IrCo₆ (Cmcm) was studied in DFT-PBE (remark: doubtful: it includes the strain energy of another functional's geometry), where its formation energy equals 0.28 eV per atom. Y₂InGaO₆ (R3) was studied in WC (remark: doubtful), where its hole eff. mass (directional harmonic avg.) equals 2.518 m_e. Zr₂AlN MAX phase was studied in DFT-PBEsol, where its DOS near E_F (about ±0.2 eV) equals 0.384 states/eV per atom. Ti₂NiSi₆ (Immm) was studied in SevenNet-l3i5 (machine-learned potential) (remark: doubtful: it relaxed to a cell whose proportions differ from the given one's by over 8%), where its Hill-averaged shear modulus G_H equals 48.02 GPa and its Hill Young's modulus E_H equals 128.2 GPa. SnGePb₄ (P3m1) was studied in DFT (r2SCAN), where its bulk modulus equals 34 GPa. Within DFT-PBEsol, Cd₃ZnS₄ (Cmmm) (in the unit cell of Cd₃ZnSe₄) (remark: doubtful: the gap is so narrow that the bands may be inverted) is found to have a hole eff. mass (directional harmonic avg.) of 0.670 m_e. Within r2SCAN+D3(BJ), GeSiO₄ (Cmmm) is found to have a V/N of 8.5 Å3/atom. Mg₆STe₅ (Cm) was studied in PW91 (remark: doubtful: it includes the strain energy of another functional's geometry), where its formation energy equals -0.98 eV per atom. Cd₂AsI (P-6m2) (at p = 1 GPa) was studied in DFT (r2SCAN), where its DOS near E_F (about ±0.2 eV) equals 0.184 states/eV per atom and its ⟨v_F⟩ equals 4.796 10⁵ m/s. Within hybrid DFT (HSE06), a sheet of AlB3N2P2 (+3% biaxial strain in its plane) is found to have a calculated smallest valence-to-conduction band gap at the same k-point of 3.452 eV. Within DFT-PBEsol, 4H-SiC (P6₃mc) (+1% [0001] uniaxial strain) is found to have an average Poisson strain of -0.090 %. Within DFT-PBE, HgAlInO₂Se₂ (C2) (remark: without LO-TO splitting) is found to have a highest Γ-point phonon frequency of 811 cm⁻¹. InAlGa₂N₃P (Pm) (under biaxial strain of -2% in the (001) plane) was studied in DFT (r2SCAN) (remark: doubtful: the gap is so narrow that the bands may be crossed or inverted), where its calculated E_g equals 0.01 eV. Within DFT (r2SCAN), spinel CoRh₂O₄ (under biaxial strain of +2% in the (001) plane) is found to have a highest spin moment of any atom of 2.569 Bohr magnetons and a ⟨σ_∥⟩ (tension positive) of 4.792 GPa. In experiments on unstrained CoRh2O4 (cubic spinel, Fd-3m), the ordered moment is 3.11 μB (for Co, 4 K, neutron powder diffraction). TaNbO₅ (Pmc2₁) (under biaxial strain of +1.5% in the (010) plane) was studied in HSE06@PBE, where its calculated smallest valence-to-conduction band gap at the same k-point equals 4.560 eV. Within PW91, NbMnCoAl (F-43m) is found to have a calculated E_g of 0.15 eV. Within rigid-ion Morse (force field), Mg₂SnGeO₆ (R3) (+1% [11-20] uniaxial strain) is found to have a V/N of 10.7 Å3/atom. InAl₃P₄ (P3m1) was studied in DFT-PBE, where its calculated smallest valence-to-conduction band gap at the same k-point equals 1.653 eV. Within DFT-PBEsol, NbCo (Pm-3m) is found to have a lattice constant a of 3.035 Å, a ρ_calc of 9.022 g/cm^3, an average nearest-neighbour interatomic distance of 2.628 Å, a shortest bond length from Nb to its first coordination sphere of 2.628 Å and a longest Nb–neighbour distance in the first coordination sphere of 2.628 Å. Within PBE+U, double perovskite Lu₂CoMnO₆ is found to have a formation energy of -2.91 eV per atom. SnSiC₂ (P3m1) was studied in GLLB-SC, where its hole eff. mass (directional harmonic avg.) equals 0.455 m_e. LiFeP₂O₇ (P2₁) was studied in DFT-PBEsol (remark: not the ground state), where its net magnetization equals 0.45 μB/atom. Within DFT-PBEsol, BaCuF₄ (Cmc2₁) (-1% [100] uniaxial strain) is found to have a V/N of 14.1 Å3/atom. In the lab, unstrained BaCuF4 (Cmc21) shows a volume of 14.46 Å³/atom (diffraction). Within DFT-PBEsol, In₅GaN₅Sb (P3m1) (remark: without LO-TO splitting) is found to have a highest Γ-point phonon frequency of 650 cm⁻¹. InGaAs₂ (P3m1) (under biaxial strain of -0.75% in the (11-20) plane) was studied in PET-MAD-S 1.6 (machine-learned potential), where its energy relative to the unstrained structure equals 1.049 meV atom⁻¹ and its ⟨σ_∥⟩ (tension positive) equals -0.897 GPa. L11 NiCu (R-3m) was studied in DFT (LDA), where its ⟨v_F⟩ equals 3.687 10⁵ m/s. Within vdW-DF-cx, SnGeSi₄O₁₂ (C2) is found to have a V/N of 12.7 Å3/atom. Within rev-vdW-DF2, Ge₂BiGaTe₅ (R3m) is found to have a DOS near E_F (about ±0.2 eV) of 0.316 states/eV per atom. Within HSE06@PBE, Ag₂PbGeS₄ (I-4) is found to have a calculated E_g of 1.67 eV. When Ag2PbGeS4 (orthorhombic, Ama2) is measured, the band gap is 1.68 eV. Within DFT-PBE, Ti3ReS8 (Pmm2) (on the lattice of Mo3ReS8) is found to have a DOS near E_F (about ±0.4 eV) of 0.349 states/eV per atom. GeSi₃O₈ (P3) was studied in DFT-PBE, where its V/N equals 16.6 Å3/atom. Within DFT (r2SCAN), MoReS2Te2 (Imm2) is found to have a V/N of 22.2 Å3/atom.